Computed values

Within r2SCAN+SOC, the point defect La_Cd in Zn7CdO8 (space group P3m1, #156) (1-in-4 replacement) is found to have a calculated energy gap between occupied and unoccupied states of 0.000 eV.

Ba2Ga3Si (space group P-6m2) was studied in r2SCAN+SOC, where its average DOS within approximately ±0.4 eV of the Fermi level equals 0.504 states/eV per atom.

Within PBEsol, Ni2Co4TaTi (space group Pmm2, #25) is found to have a net magnetic moment μ of 0.29 μB per atom.

Sn2SiSe4 (space group Cm, #8) was studied in AM05, where its electron effective mass m* equals 0.51 m_e.

The point defect Au_Fe (site 2 of 2) in FeSi2 (iron disilicide) (space group Cmce, #64) (1-in-8 replacement) was studied in LAK (remark: doubtful: it includes the strain energy of another functional's geometry), where its substitution energy E_sub equals 2.62 eV.

A neutral H interstitial in NbPt (space group P4/mmm) (32-atom cell, Nb-rich) was studied in PBEsol, where its defect formation energy equals 0.06 eV.

A two-dimensional (2D) nanosheet of PtLi2Br6 (space group P-31m, #162) (1L) was studied in HSE12s, where its calculated minimum direct energy gap equals 3.254 eV.

Within r2SCAN+D3(BJ)-ATM, Hf3S4SeTe (space group Cm, #8) is found to have a volume of 24.9 Å^3/atom.

Within HSE06, a film with its surfaces parallel to the (010) planes of Au5Sc (≈8 Å thick, Au → Cu substitution at the outermost Au sites) (remark: doubtful) is found to have an average DOS within approximately ±0.2 eV of the Fermi level of 0.382 states/eV per atom.

Within PBEsol+D3(BJ), La2MgSiO6 (space group R-3, #148) is found to have a calculated widest band gap in the vicinity of the Fermi level of 3.847 eV and a calculated energy gap between occupied and unoccupied states of 3.847 eV.

Al2Ga3P2Sb3 (space group Cm, #8) was studied in LDA, where its calculated widest band gap in the vicinity of the Fermi level equals 0.573 eV and its calculated energy gap between occupied and unoccupied states equals 0.573 eV.

Within r2SCAN, the (001) surface of InCa3N3 (space group Cmcm, #63) (10.0 Å thin film) is found to have a surface energy σ of 0.68 J/m².

Experiment gives Hg2GeTe4 (I-4) a hole mass of 0.21 m_e (polycrystal, 323 K, density-of-states mass from Seebeck and Hall data). Within AM05, Hg2GeTe4 (space group Fmm2, #42) is found to have a harmonic mean of the directional hole effective masses of 0.178 m_e.

The point defect O_i (q = 0) in PtHfSc (space group Pnma, #62) (vs. pure elements, 24 atoms/cell) was studied in SevenNet-l3i5 (machine-learned potential), where its defect formation energy equals -2.16 eV.

Within SevenNet-l3i5 (machine-learned potential), ReZnF6 (space group R-3, #148) is found to have an elastic tensor component C11 of 22.05 GPa, an elastic tensor component C12 of 8.18 GPa, an elastic tensor component C13 of 15.31 GPa, an elastic tensor component C33 of 54.47 GPa and an elastic tensor component C44 of 4.86 GPa.

The point defect Pt_Ni in SnNi6Y12 (space group Im-3, #204) (1-in-12 replacement) was studied in HSE06 (remark: doubtful: it includes the strain energy of another functional's geometry), where its substitution energy E_sub equals -1.91 eV.

ScSb5Se6Te3 (space group Cm, #8) was studied in r2SCAN+D3(BJ), where its harmonic mean of the directional hole effective masses equals 0.266 m_e.

The (010) surface of Pb2MgSSe2 (space group Imm2, #44) (11.8 Å thin film) was studied in rSCAN, where its E_vac − E_VBM equals 4.45 eV.

InMgSiN3 (space group Cc, #9) was studied in PBEsol, where its aggregate shear-wave velocity V_S equals 4.171 km/s and its Debye temperature derived from elastic moduli equals 603.2 K.

Within GFN1-xTB (tight binding), the point defect Cl_Se (next to 1 Ti and 2 Zr) in TiZrSe4 (space group P2/m, #10) (1-in-16 replacement) (remark: doubtful: it relaxed to a cell whose proportions differ from the given one's by over 8%) is found to have an average DOS within approximately ±0.4 eV of the Fermi level of 1.304 states/eV per atom.

Within r2SCAN+D3(BJ), the point defect P_O (site 2 of 3) in Ru2O5 (space group C2/c, #15) (1-in-20 replacement) is found to have an average DOS within approximately ±0.4 eV of the Fermi level of 0.604 states/eV per atom.

Within rMS-RPBEl, IrCu8 (space group I4/mmm) (remark: doubtful: it includes the strain energy of another functional's geometry) is found to have an E_f of 0.05 eV atom⁻¹.

Within HSE06, Cd substituting for Ag (next to 8 Ag and 4 Sn) in Ag7In2Ga2Sn (space group Cmmm) (1 in 14) is found to have a substitution energy E_sub of 0.05 eV.

PtPdSe2O6 (space group P-1, #2) was studied in mBEEF (remark: doubtful: it includes the strain energy of another functional's geometry), where its enthalpy of mixing ΔH_mix from the P21/m end members PdSeO3 and PtSeO3 equals -5.193 meV per atom.